Calculated properties

| Formula | Space group | System | Functional | Remark | Cell volume per atom [Å^3/atom] | expt. |
|---|---|---|---|---|---|---|
| ZrNbZn6 | Cmmm | chemically ordered, P4/mmm | r2SCAN | - | 16 | - |
| MoCo3Pt4 | I4/mmm | - | LAK | - | 15 | - |
| TiCoSi | Pnma | -1.6% biaxial strain in the (001) plane | r2SCAN | - | 13 | - |
| TaCoSi | P-42m | - | r2SCAN | - | 15 | - |
| TaNb3Ni8 | P3m1 | (10-10) in-plane biaxial strain of -0.5% | r2SCAN | - | 13 | - |
| In5GaP3Sb3 | P3m1 | +1.2% uniaxial deformation along [0001] | SG4 | - | 29 | - |
| Ca2ZrTaO6 | Fm-3m | - | r2SCAN | - | 13 | - |
| Hf3TiO8 | Pm-3m | - | BEEF-vdW | - | 11 | - |
| AgGa5 | I4/mcm | - | PBEsol | - | 18 | - |
| WMoRu5Ir | C2 | - | r2SCAN | - | 14 | - |
| HfV2WO10 | P4 | under 10 GPa pressure | HSE06 | - | 12 | - |
| Sr3MnN3 | P6_3/m | FM ordering | r2SCAN | - | 19 | - |
| Ba3SrMg4 | P4/mmm | +1.5% uniaxial deformation along [001] | LDA | - | 36 | - |
| CdSn2Se3 | I4/mmm | - | r2SCAN | - | 26 | - |
| Cr2PdTe6 | P-31m | under 8 GPa pressure | PBEsol | - | 22 | - |
| BaZrO3 | R-3 | - | r2SCAN | - | 16 | BaZrO3 (Pm-3m): volume = 14.73 Å³/atom (diffraction) |
| HfZr2Mg3 | I4/mmm | -2% biaxial strain in the (110) plane | PBEsol | - | 21 | - |
| NbSnPtS6 | P3m1 | - | r2SCAN+rVV10 | - | 21 | - |
| Ti5C4O | R-3m | - | r2SCAN+D3(BJ) | - | 10 | - |
| GeI3F | Pnma | under 4.5 GPa pressure | r2SCAN+rVV10 | - | 29 | - |
| SrMgSSe | R3m | - | SCAN+rVV10 | - | 24 | - |
| KMn4As3 | P4/mmm | - | PBEsol | - | 18 | - |
| Mg2PbZnS4 | P3m1 | - | MACE-MPA-0 (machine-learned potential) | - | 25 | - |
| Ta3Ag | Pm-3n | - | HSE06 | - | 18 | - |
| TiSi2-type RuAl2 | - | - | AM05 | - | 14 | - |
| RuPtNiAl | F-43m | - | r2SCAN | - | 13 | - |
| UMn2Ge2 | I4/mmm | +2.4% biaxial strain in the (001) plane | HSE06 | doubtful | 20 | unstrained UMn2Ge2 (I4/mmm): volume = 17.12 Å³/atom (diffraction) |
| YTaS4 | P2/m | - | r2SCAN+D3(BJ) | - | 23 | - |
| TiGeO4 | I-4 | - | PBEsol | - | 21 | - |
| epsilon-Ag3Sn | Pmmn | (100) in-plane biaxial strain of -2% | PET-OMat-S (machine-learned potential) | - | 19 | unstrained Ag3Sn (Pmmn): volume = 18.49 Å³/atom (diffraction) |
| SiO2 | P2_12_12_1 | (010) in-plane biaxial strain of +2% | PET-OMAD-S (machine-learned potential) | - | 16 | unstrained SiO2 (P3121): volume = 12.62 Å³/atom (diffraction) |
| NaInPH | P6_3mc | - | PET-MAD-S 1.6 (machine-learned potential) | - | 20 | - |